Simulation summary

## MgCu4Sn-type Ni4YMg, -1% uniaxial strain along [110]
GGA-PBEsol results
volume: 14 Å³ per atom

## HfTi2Cr2N5 (R3m), +1.6% biaxial strain in the (0001) plane
r2SCAN meta-GGA results
volume: 10 Å³ per atom

## tetragonal AlPtAgTi (No. 119)
r2SCAN meta-GGA results
volume: 16 Å³ per atom

## orthorhombic TaTiVGe3 (No. 44), at 5 GPa
MACE-MPA-0 (machine-learned potential) results
volume: 16 Å³ per atom

## fergusonite NbYO4
HSE06 hybrid DFT results
volume: 12 Å³ per atom
experiment: volume 12.36 Å³/atom (diffraction)

## trigonal Be2CdMgS4 (No. 156)
HSE06 hybrid DFT results
volume: 19 Å³ per atom

## trigonal ZnCuO2 (No. 156), -1% uniaxial strain along [1-100]
vdW-DF-cx results
volume: 12 Å³ per atom

## Mn2B3 (Cmcm), spins alternating (001) planes
GGA-PBEsol results
volume: 8 Å³ per atom

## orthorhombic CrYB4 (No. 65)
OFR2 results
volume: 10 Å³ per atom
experiment: CrYB4 (Pbam): volume 9.87 Å³/atom (diffraction)

## SnGe5 (P21/m)
GGA-PBEsol results
volume: 25 Å³ per atom

## hexagonal Al3PtTi2 (No. 194)
MS-B86bl results
remark: doubtful
volume: 16 Å³ per atom

## cubic RuNbLiSi (No. 216)
SG4 results
volume: 13 Å³ per atom

## monoclinic Sb2STe2 (No. 8)
r2SCAN+D3(BJ) results
volume: 30 Å³ per atom

## cubic ZrBa6O8 (No. 225)
HSE06 hybrid DFT results
volume: 21 Å³ per atom

## orthorhombic AlGa4Sb2As3 (No. 44)
r2SCAN meta-GGA results
volume: 25 Å³ per atom

## ScPt5As (P4/mmm)
r2SCAN meta-GGA results
volume: 16 Å³ per atom

## GeH4 (C2/c), at 2 GPa
r2SCAN+D3(BJ) results
volume: 10 Å³ per atom

## orthorhombic AlGaNi2CoFeZr2 (No. 25)
GGA-PBEsol results
volume: 14 Å³ per atom

## Co2N (Pbcn)
DFT-LDA results
volume: 9 Å³ per atom
experiment: Co2N (Pnnm): volume 9.52 Å³/atom (diffraction)

## monoclinic Sn2H2Cl4 (No. 14), at 1.5 GPa
DFT-LDA results
volume: 20 Å³ per atom

## trigonal TiFr2H6 (No. 164)
PET-MAD-S 1.6+D3(BJ) (machine-learned potential) results
volume: 19 Å³ per atom

## orthorhombic C10H6N4O4 (No. 69)
r2SCAN+D3(BJ)-ATM results
volume: 9 Å³ per atom
experiment: volume 9.86 Å³/atom (293 K, diffraction)

## orthorhombic Mn6CrTi5 (No. 71), at 7.5 GPa
vdW-DF-C09 results
volume: 12 Å³ per atom

## triclinic In4Co3FeTi8 (No. 1), at 4 GPa
GGA-PBEsol results
volume: 16 Å³ per atom